| Compound | Symmetry | System | Method | Remark | Result | experiment |
|---|---|---|---|---|---|---|
| Bi2InSbTe6 | - | Zr-on-Bi substitution (site 1 of 2) in a sheet, 1 of 4 replaced | r²SCAN | doubtful | total spin magnetic moment of the cell 0.333 Bohr magnetons; maximum site-projected spin moment 0.091 Bohr magnetons | - |
| (100)-oriented YCo2Ge2 surface | I4/mmm | film 7.8 angstroms in thickness | GGA-PBE | doubtful: it includes the strain energy of another functional's geometry | γ_surf 1.77 J/m² | - |
| CsKBa4As2Br4 | Imm2 | - | SCAN | doubtful: it includes the strain energy of another functional's geometry | mixing energy relative to CsBa2AsBr2 and KBa2AsBr2 in the P-6m2 structure 3.491 meV per atom | - |
| Ge3Sn2SiN8 | Pm | - | vdW-DF-C09 | - | mixing energy relative to Ge3Si3N8 and Ge3Sn3N8 in the Pm structure 18.48 meV per atom | - |
| K2Au8Sn3Ge | Fmm2 | - | PET-OMAD-S (machine-learned potential) | doubtful: the cell and its end members may not have kept one structure | mixing energy relative to KAu4Sn2 and KAu4Ge2 in the I4/mcm structure 3.129 meV per atom | - |
| (11-20)-oriented CdZnTe2 surface | P3m1 | film 6.6 angstroms in thickness | PBE+D4 | - | E_vac − E_CBM 3.51 eV | - |
| (110)-oriented zincblende indium(III) phosphide surface | F-43m | film 10.5 angstroms in thickness | PBE+D3 | - | VBM depth below vacuum 5.18 eV | ionisation energy = 5.69 eV ((110) face, photoelectric threshold) |
| magnesium carbonate | Pnma | - | SevenNet-0 (machine-learned potential) | - | atomic volume 10.0 Å^3/atom | MgCO3 (R-3c): volume = 9.29 Å³/atom (diffraction) |
| NbSSe | P3m1 | 2D sheet, 3-layer stack | PBE+D3(BJ) | - | average nearest-neighbor distance ⟨dNN⟩ 2.512 angstrom; out-of-plane distance between the outermost atoms 15.10 angstrom; avg. interlayer spacing 5.924 angstrom | - |
| In6Ga2As7N | Pm | - | GGA-PBEsol | doubtful: the cell and its end members may not have kept one structure | mixing energy relative to In3GaN4 and In3GaAs4 in the Pm structure 93.32 meV per atom | - |
| In2Ga2Te2SeS | - | 2D sheet | PBE+D3(BJ) | doubtful: it includes the strain energy of another functional's geometry | E_mix (reference: In4Te2SeS and Ga4Te2SeS sheets of the same type) 7.483 meV per atom | - |
| TaS2 | - | sheet | r²SCAN | - | work function φ 5.19 eV | - |
| SnSi5Ge6 | Pmm2 | - | GGA-PBEsol | - | cell parameter a 3.989 angstrom; unit-cell edge length b 11.99 angstrom; c-axis length 5.632 angstrom | - |
| Zr2NbN3 | P-3m1 | - | PET-OMat-S (machine-learned potential) | - | atomic volume 11.7 Å^3/atom | - |
| InBi | P4/nmm | (100) surface, 12.2 Å film | LDA | - | work function φ 4.19 eV | - |
| Sb2S3 | R-3m | sheet, 1 layer | HSE06@PBE | - | VBM depth below vacuum 6.04 eV | - |
| matlockite-type BaFI | P4/nmm | neutral native I interstitial, calculated in a cell of 24 atoms | GGA-PBEsol | - | maximum host-atom displacement 1.475 angstrom | - |
| (001)-oriented rocksalt indium(III) nitride surface | - | film 9.3 angstroms in thickness | GGA-PBE | doubtful: it includes the strain energy of another functional's geometry | γ_surf 0.67 J/m² | - |
| indium oxide chloride | Pmmn | 2D sheet, 1-layer | PBE+D3 | - | CBM effective mass 0.39 m0 | - |
| Sc2Ge2Se5 | P-3m1 | 2D sheet, 1-layer | HSE | - | E_vac − E_CBM 4.97 eV | - |
| TiSnS2Se2 | P3m1 | P-on-S substitution (site 2 of 2), 12.5% P doping | LDA | - | electronic DOS in a window of about ±0.4 eV centered on the Fermi energy 0.303 states/eV per atom | - |
| In4GaPAs4 | I-4m2 | - | AM05 | doubtful | stiffness matrix element C44 38.45 GPa; polycrystalline Poisson's ratio ν (Hill average) 0.285; empirically estimated Vickers hardness 4.416 GPa; speed of sound (longitudinal, polycrystalline) 4.297 km/s; polycrystalline transverse sound velocity 2.358 km/s; ΘD (elastic) 260.4 K | - |
| GeSi3 | R3m | (11-20) surface, 3.9 Å film, hydrogen-capped | GGA-PBE | - | surface formation energy with respect to the bulk and H2 molecules 0.169 J/m² | - |
| Al3Si | P6_3/mmc | - | MACE-MPA-0 (machine-learned potential) | - | highest zone-center phonon frequency of the computed cell 257.6 1/cm | - |
| (11-20)-oriented aluminium oxide surface | R-3 | film 4.8 angstroms in thickness | GGA-PBEsol | - | calculated band-gap energy 3.52 eV | bulk Al2O3 (α, R-3c): band gap = 8.8 eV (direct) |
| (001)-oriented rocksalt hafnium mononitride surface | - | film 13.5 angstroms in thickness | LDA | - | work function φ 2.64 eV | HfN (Fm-3m): work function = 3.7 eV |
| (001)-oriented MnP-type nickel monosilicide surface | Pnma | film 8.4 angstroms in thickness | GGA-PBEsol | - | work function φ 4.59 eV | NiSi (Pnma): work function = 4.82 eV |
| carborundum | P3m1 | - | HSE | - | calculated band-gap energy 1.47 eV | SiC (2H, P63mc): band gap = 3.3 eV |
| BaSr3S4 | Pm-3m | - | GGA-PBE | - | speed of sound (longitudinal, polycrystalline) 4.816 km/s; polycrystalline transverse sound velocity 2.826 km/s; ΘD (elastic) 302.3 K | - |
| Al2CS | R3m | neutral S-site vacancy, -2% biaxial strain in the (0001) plane of the ordered structure, 28-atom supercell | PBE0@PBE | - | calculated width of the largest electronic gap close to EF 2.389 eV; calculated energy gap between occupied and unoccupied states 2.389 eV | - |
| Ti6Si6C11As | Cm | dopants far apart | HSE06+D3(BJ) | - | calculated width of the largest electronic gap close to EF 1.265 eV; calculated energy gap between occupied and unoccupied states 0.202 eV | - |
| Y4Ti3SnO14 | R-3m | - | r²SCAN | doubtful | CBM effective mass 1.73 m0 | - |